Calculated properties

21R-SiC, +1% [0001] uniaxial strain / GGA-PBEsol / atomic volume: 10 A^3/atom; vs measured: unstrained SiC (P3m1): volume 10.34 Å³/atom (diffraction)
Pt2NiAg2Cu7 in Pmm2, biaxially strained by +1% in the (001) plane / EAM (force field) / atomic volume: 13 A^3/atom